PBEsol predicts that cubic rhenium(VI) oxide (initially R-3c) has a volume of 13 Å³ per atom. Measurements on it find a volume of 13.02 Å³/atom (diffraction).
LDA gives TaNbCo4 intermetallic [F-43m] (nonmagnetic calculation) a density of states within about 0.2 eV of the Fermi level of 1.540 states/eV per atom and an energy relative to the ferromagnetic start of 0.00 meV per Co atom.
PBEsol gives GeIr2Pt2Si3 [Pm] a volume of 15 Å³ per atom.
PET-OMat-S (machine-learned potential) gives the scandium indium gallium nitride Sc2In3GaN6 [Cm] a lowest optical phonon at the zone centre (negative if imaginary) of 86.95 cm⁻¹.